DFT-PBEsol predicts that KLi2As [R-3m] (remark: without LO-TO splitting) has a highest zone-center phonon frequency of 431 cm⁻¹.
TASK predicts that Rh substituting for Nb in fergusonite YNbO4 [C2/c] (1 in 4) has a net spin moment of the cell of 2 μB and a largest spin moment on one atom of 1.083 μB.
DFT-HSE06 gives a Rb dopant on a Ba site (RbBa) in BaSrGe2 [Pmc21, orthorhombic] (1 in every 8 substituted) a substitution energy of 1.37 eV.
Experiment gives Ba2BiTaO6 (R-3) a band gap of 3.2 eV (film, 40 nm, optical absorption). DFT-PBEsol predicts that a Lu dopant on a Ba site (LuBa) in monoclinic Ba2BiTaO6 (1 in every 6 substituted) has a theoretical widest gap near the Fermi level of 1.562 eV and a theoretical gap between filled and empty levels of 0.000 eV.
DD-RSH-CAM predicts that a neutral Sc-on-Al antisite defect (ScAl) in MgScAlO4 [Imma, orthorhombic] (28-atom supercell) has a theoretical widest gap near the Fermi level of 7.894 eV and a theoretical gap between filled and empty levels of 7.894 eV.
WC gives the (001) surface of YScPd [Pnma] (12.5 Å film) a work function of 2.09 eV.
vdW-DF-C09 predicts that the (100) surface of IrNi [I41/amd] (3.6 Å film) has a work function of 4.94 eV.
HISS gives a 2D form of YSI [Pmmn, orthorhombic] (layer count 1) an ionization potential of 7.70 eV.